{"formula": "LiAuO2", "sg": "Immm, orthorhombic", "xc": "r²SCAN+rVV10", "V/N [A^3/atom]": 12.4}
{"formula": "Rb2Cu2TiSe4", "sg": "P42/mcm", "xc": "GGA-PBE", "crystallographic density D_x [g/cc]": 4.59, "energy relative to competing phases [meV atom⁻¹]": -148, "energy of cohesion [eV/atom]": 3.67}
{"formula": "SrReO3", "sg": "Pnma, orthorhombic", "xc": "r²SCAN linear response", "spin-wave bandwidth (linear response) [meV]": 322, "θ_CW (linear response) [K]": -1041, "magnon velocity from linear response [km/s]": 113.1, "mean-field T_N from linear-response exchange constants [K]": 1394}
{"formula": "YbMg2B6", "sg": "P6/mmm, hexagonal", "xc": "r²SCAN", "enthalpy of formation [eV/atom]": -0.27}
{"formula": "CuScSnSe3", "sg": "Cmcm", "xc": "r²SCAN", "net spin moment [Bohr magnetons per atom]": 0.00}
{"formula": "K2Ag2SnSe4", "sg": "Ibam", "xc": "r²SCAN", "net spin moment [Bohr magnetons per atom]": 0.00}
{"formula": "K3Na2Co2F12", "sg": "Cm", "xc": "r²SCAN+U", "remark": "the magnetic order is undecided", "maximum on-site magnetic moment [μB]": 3.14, "μ_0M [T]": 0.21, "energy change from FM to the most stable non-FM ordering [meV per magnetic atom]": 0.0}
{"formula": "MgCl2", "sg": "Fm-3m", "xc": "vdW-DF-cx", "V/N [A^3/atom]": 21.0, "measured": "MgCl2 (P-3m1): volume 22.68 Å³/atom (diffraction)"}
{"formula": "Ca2MgAu3", "sg": "R-3m, rhombohedral", "xc": "r²SCAN", "net spin moment [Bohr magnetons per atom]": 0.00}
{"formula": "AuIn2", "sg": "R-3m", "xc": "r²SCAN", "enthalpy of formation [eV/atom]": -0.17, "measured": "AuIn2 (Fm-3m): formation enthalpy -18 kcal/mol (298.15 K)"}
{"formula": "ZnBe2N2", "sg": "P63mc, hexagonal", "xc": "GGA-PBEsol", "computed bandgap energy [eV]": 2.33}
{"formula": "KPtAs", "sg": "P63/mmc", "case": "no spin", "xc": "r²SCAN", "crystallographic density D_x [g/cc]": 6.59, "energy of cohesion [eV/atom]": 3.65, "DOS at the Fermi level [per eV per atom]": 0.74}
{"formula": "MgAl2O4", "sg": "Pmma", "xc": "r²SCAN", "bulk modulus K [GPa]": 189, "measured": "MgAl2O4 (spinel, Fd-3m): bulk modulus 192 GPa (298 K)"}
{"formula": "LiMnBO3", "sg": "P-6", "xc": "HSE06", "computed smallest direct gap [eV]": 4.17}
{"formula": "MgFe4Al8", "sg": "I4/mmm", "xc": "r²SCAN", "V/N [A^3/atom]": 13.3}
{"formula": "Sr3SnSe4", "sg": "Cmc21, orthorhombic", "xc": "r²SCAN+rVV10", "enthalpy of formation [eV/atom]": -1.91}